Simulation summary

Na4AgI5 (R-3m)
functional: SevenNet-0 (machine-learned potential)
heat of formation: -1.17 eV atom⁻¹

Co2Pt5Ni3 (C2/m), biaxially strained by +0.8% in the (001) plane
functional: r2SCAN
average DOS within approximately ±0.2 eV of the Fermi level: 0.860 states/eV per atom
spin polarization near E_F: -62.16 %
largest local magnetic moment (spin contribution): 2.171 μB

KAgGe2H6 (Pm)
functional: PET-OMat-S (machine-learned potential)
K_0: 7 GPa

Ru4CoIr7 (C2), -3.6% uniaxial deformation along [010]
functional: CHGNet 0.3.0 (machine-learned potential)
strain energy per atom: 15.67 meV atom⁻¹
uniaxial stress (tension positive): -10.60 GPa

Mg4SSe2Te (C222), chemically ordered, C222
functional: PBEsol
electron effective mass: 0.20 m_0

TaAg3Al2 (P6_3/mmc)
functional: SOGGA11
heat of formation: 0.07 eV atom⁻¹

Ti4CrC2N3 (I4mm)
functional: PBEsol
remark: not the ground state
magnetic moment: 0.08 μ_B/atom

C4H10F4GeS2 (P2_1/c), at a pressure of 1.5 GPa
functional: HSE06+D3(BJ)
calculated minimum vertical band gap: 6.056 eV

Ga2Se2Te (I41md)
functional: PBEsol
calculated minimum vertical band gap: 1.701 eV

PtFe6Ni7 (P4/mmm), at a pressure of 1.5 GPa
functional: r2SCAN
magnetic moment: 1.59 μ_B/atom

NbW2S6 (Cm)
functional: r2SCAN+rVV10
heat of formation: -1.09 eV atom⁻¹

Sc5Pb3 (P6_3/mcm)
functional: PBEsol
mean atomic volume: 23.6 A^3/atom
experiment: volume 23.90 Å³/atom (diffraction)

ScIn2BN4 (R3m)
functional: HSE06
density: 5.486 g/cm³
⟨d_NN⟩: 1.920 Å
unit-cell parameter a: 3.333 Å
lattice parameter c: 32.23 Å
average distance from the In site to its 4 nearest neighbors: 2.106 Å

Pb3MgS4 (P4/mmm), under biaxial strain of +3% in the (001) plane, other dimensions fixed
functional: HSE06
calculated energy gap: 0.99 eV

YPt2B2 (Fddd)
functional: HSE06
average DOS within approximately ±0.2 eV of the Fermi level: 0.321 states/eV per atom

Ni6Al (R-3)
functional: r2SCAN
average DOS within approximately ±0.2 eV of the Fermi level: 1.051 states/eV per atom
spin polarization near E_F: -55.20 %
largest local magnetic moment (spin contribution): 0.406 μB

Ca2MgCu4Ga3 (P-4m2)
functional: r2SCAN
heat of formation: -0.29 eV atom⁻¹

Hf3S3Se2Te (Cm), keeping the Mo3S3Se2Te lattice
functional: rev-vdW-DF2
average DOS within approximately ±0.2 eV of the Fermi level: 0.512 states/eV per atom

Ti3WN6 (Cmc2_1)
functional: r2SCAN
m_h* (harmonic average over directions): 1.300 m_0

Zr4RhFe (I422)
functional: N12
heat of formation: -0.36 eV atom⁻¹

Ir4Zn3Si (I4/mmm)
functional: r2SCAN
mean atomic volume: 13.3 A^3/atom

NaCaPbNbO6 (F-43m), keeping the NaSrPbNbO6 lattice
functional: HSE06
calculated minimum vertical band gap: 3.508 eV

Ag2AlFeCl6I2 (P1), ferromagnetic order
functional: r2SCAN
heat of formation: -1.04 eV atom⁻¹

CaLaPd2As2 (P-3m1)
functional: optB88-vdW
average DOS within approximately ±0.2 eV of the Fermi level: 0.399 states/eV per atom

NiCu (P3m1), at a pressure of 4 GPa
functional: LDA
magnetic moment: 0.18 μ_B/atom

Co7Sn (Fm-3m), +1.6% uniaxial strain along [110]
functional: PBEsol
magnetic moment: 1.22 μ_B/atom

Ba2CdSb2 (Cmc2_1)
functional: GLLB-SC
m_h* (harmonic average over directions): 0.273 m_0

BaScTe2F (P4/mmm)
functional: WC
mean atomic volume: 27.6 A^3/atom

Ga2TaSbO8 (Cmmm)
functional: mBJ
m_h* (harmonic average over directions): 1.944 m_0

Na2AgTlF6 (R3), biaxially strained by -3% in the (11-20) plane
functional: vdW-DF3-opt1
calculated energy gap: 1.04 eV

Co2Cu3Fe3 (Pm)
functional: PBEsol
density: 8.956 g/cm³
⟨d_NN⟩: 2.455 Å
unit-cell parameter a: 5.014 Å
lattice parameter b: 3.554 Å
lattice parameter c: 5.540 Å
conventional-cell β: 116.6 deg

AuPF6 (Fm-3m)
functional: PBEsol
unit-cell parameter a: 8.238 Å
density: 4.063 g/cm³
⟨d_NN⟩: 1.739 Å
minimum nearest-neighbour distance for Au: 2.486 Å